Calculated properties

NaAg4F5 (R-3m) by DFT-HSE06 => calculated least direct gap 2.39 eV
NaAg2CuF6 (Fm-3m) by DFT-r2SCAN => volume 13 Å³ per atom
Sc6Ru2Al (Immm) by DFT-r2SCAN => energy of formation -0.4 eV per atom
TiTa3O6 (R-3) by DFT-PBE => net moment 0.0 μB per atom
LiNi2Cl6 (Fdd2) by DFT-PBE => net moment 0.0 μB per atom
Tl6AsCl3 (R-3c) by DFT-HSE06 => calculated least direct gap 0.51 eV
NbNi5Te2 (I4/mmm), compare: mixture by RPBE => volume in RPBE 22.42 Å³ per atom, formation energy in RPBE -0.239 eV per atom
LuTaO4 (P2_12_12) by DFT-HSE06 => calculated band gap 4.9 eV
V2(BO3)(CO3) (R32) by DFT-r2SCAN => energy of formation -2.2 eV per atom
Gd2GeI2 (P-3m1) by r2SCAN+rVV10 => density 6.38 g/cm³, energy above competing phases -45 meV/atom, cohesive energy 4.50 eV/atom
Ni3Pt5Al8 (Pm-3m) by DFT-PBE => energy of formation -0.8 eV per atom
KZn2As4 (I4/mmm) by DFT-r2SCAN => net moment 0.0 μB per atom
LiCu4As2 (R-3m) by DFT-r2SCAN => net moment 0.0 μB per atom
Sr2LaVO6 (Cmc21), no spin by DFT-r2SCAN => energy of formation -3.2 eV per atom
Rb3Sb2 (P4/mbm) by r2SCAN+rVV10 => density 3.63 g/cm³, energy above competing phases 88 meV/atom, cohesive energy 2.09 eV/atom, states at Fermi level 0.44 per eV per atom
VMnP (Pnma) by DFT-r2SCAN => net moment 0.0 μB per atom
Mn3O4 (Pbam) by DFT-r2SCAN => largest atomic moment 4.02 μB, magnetisation 0.00 T, lead of parallel spins over the best other order -61 meV per magnetic atom [experimental value: Mn3O4 (body-centred tetragonal, I41/amd): saturation magnetisation 0.274 T (0 K); Mn3O4 (hausmannite, I41/amd): ordered moment 3.78 μB (for Mn, 29 K, tetrahedral A site)]
half-Heusler YPdBi (F-43m) by DFT-HSE06 => calculated least direct gap 0.42 eV [experimental value: band gap 0.1 eV (4.6 K, scanning tunnelling spectroscopy)]
La3SbO3 (C2/m) by r2SCAN+rVV10 => density 6.34 g/cm³, energy above competing phases -9 meV/atom, cohesive energy 6.55 eV/atom
LaI2 (F-43m) by r2SCAN+rVV10 (remark: the magnetic order is undecided) => largest atomic moment 0.18 μB, magnetisation 0.04 T, size of the spin polarisation at Fermi level 39 %, lead of parallel spins over the best other order 7 meV per magnetic atom
Cu2SnBr2F4 (I4/mmm) by r2SCAN+rVV10 => volume 17 Å³ per atom
ordered LaI2.25Br0.75 (Pmm2) by r2SCAN+rVV10 => energy of formation -1.9 eV per atom
RbCo3O6 (C2/m) by r2SCAN+U => net moment 0.0 μB per atom
CsAu2Al2 (I4/mmm) by DFT-PBE => volume 30 Å³ per atom